Formula  Space group  Case  Method  Remark  Result  expt.
Ti2NbSi6  C222  Bi_Si center (14-fold site), substitution level 1/24  r²SCAN  -  lattice parameter a 4.789 Å; lattice constant b 8.263 Å; unit-cell edge length c 6.620 Å; mean dopant–neighbour distance over the 14 closest atoms 2.934 Å; ΔV/V (per-atom volumes) 2.625 %  -
TiVAs  P4/nmm  (100) surface, 10.6 Å film  LDA  -  calculated band-gap energy 0.0 eV  -
A15 W  -  Pd_W center (12-fold site), substitution level 1/32  PBEsol  -  ΔE_sub 0.2 eV  -
NiRu2Cu2Al5  Cm  -  PBEsol+DMFT  -  largest paramagnetic-state d-shell local moment at long times 0.086 Bohr magnetons; largest equal-time local magnetic moment of any d shell 1.390 Bohr magnetons; m*/m_band 1.129  -
ScIn2GaO6  Cm  neutral Ga-on-In antisite (site 1 of 2), 30-atom cell, from the pure elements  MACE-MPA-0 (machine-learned potential)  -  formation energy E_f -0.6 eV  -
CuCrO2  Cmcm  V_O[0] center, supercell of 32 atoms  HSE06  -  calculated width of the largest electronic gap close to EF 2.475 eV; calculated energy gap between occupied and unoccupied states 2.475 eV; total spin magnetic moment of the cell 0.000 Bohr magnetons; largest local spin magnetic moment μ_spin 2.646 Bohr magnetons  undoped CuCrO2 (R-3m): band gap = 3.2 eV
Mn2SnF6  P-31m  (11-20) surface, 5.5 Å film  HSE06  -  mean distance to the closest neighbouring atom 2.049 Å; vertical distance between the film's topmost and bottommost nuclei 4.696 Å; shortest interatomic distance 1.995 Å  -
CaGeO3 perovskite  Pnma  (0 0 1) facet, 10.5 Å thick layer  PBEsol  -  mean distance to the closest neighbouring atom 1.949 Å; vertical distance between the film's topmost and bottommost nuclei 9.836 Å; shortest interatomic distance 1.761 Å  -
ThPd2Ge2  -  (100) film, about 8 Å thick, with Sn for the outermost Ge  PBEsol  -  work function 4.2 eV  -
α-TiAu  -  -  optB88-vdW  -  density of states N(E) averaged over approximately EF ± 0.4 eV 0.641 states/eV per atom  -
TaNO  C2/m  -  r²SCAN  doubtful  reciprocal of the direction-averaged inverse hole effective mass 1.144 m₀  -
ordered NbW0.5Mo0.5Se4  P3m1  V_Nb[0] center (site 2 of 2), supercell of 36 atoms  r2SCAN+rVV10  -  density of states N(E) averaged over approximately EF ± 0.4 eV 0.354 states/eV per atom  -
Co2Pd3Ni  P1  -  r²SCAN  -  cell volume per atom 13 A^3/atom  -
sillimanite (Al2SiO5)  -  Fe_Si center, substitution level 1/4  HSEsol  -  calculated width of the largest electronic gap close to EF 2.049 eV; calculated energy gap between occupied and unoccupied states 2.049 eV; total spin magnetic moment of the cell 4 Bohr magnetons; largest local spin magnetic moment μ_spin 3.046 Bohr magnetons  undoped Al2SiO5 (Pnma): band gap = 9.1 eV (single crystal, XPS valence edge plus core-level electron energy loss onset)
NaOsOCl4  C2/m  sheet, number of layers: 2  HSE06+D3(BJ)  doubtful  largest local spin magnetic moment μ_spin 0.984 Bohr magnetons  -
Pd3Te2  Ibam  (0 1 0) facet, 5.5 Å thick layer  r²SCAN  -  work function 4.7 eV  -
Rh2Co3  P-6m2  -  PBEsol+DMFT  -  largest paramagnetic-state d-shell local moment at long times 0.865 Bohr magnetons; largest equal-time local magnetic moment of any d shell 1.676 Bohr magnetons  -
Y3GaSe2  Immm  (0 1 0) facet, 14.4 Å thick layer  MACE-MPA-0 (machine-learned potential)  -  surface energy γ 0.7 J/m2  -
La9AlSn2  P4/mmm  Pb_Sn center, substitution level 1/4  r²SCAN  -  ΔE_sub 0.3 eV  -
RbLiCuAs  P21/m  -  TASK  -  reciprocal of the direction-averaged inverse hole effective mass 0.345 m₀  -
Cu2HgGeSSe3  Cm  (0 1 0) facet, 8.0 Å thick layer  LDA  doubtful: it includes the strain energy of another functional's geometry  surface energy γ 0.6 J/m2  -
CrMnCoSi  F-43m  (1 1 0) facet, 7.9 Å thick layer  PBEsol  doubtful  surface energy γ 2.7 J/m2  -
Ca3Pd  Pnma  (1 0 0) facet, 7.7 Å thick layer  optPBE-vdW  -  work function 2.8 eV  -
Ba2SrMgSi2  Pmc21  -  PBEsol  -  polycrystalline transverse sound velocity 2.246 km/s; Debye characteristic temperature from elastic data 237.4 K  -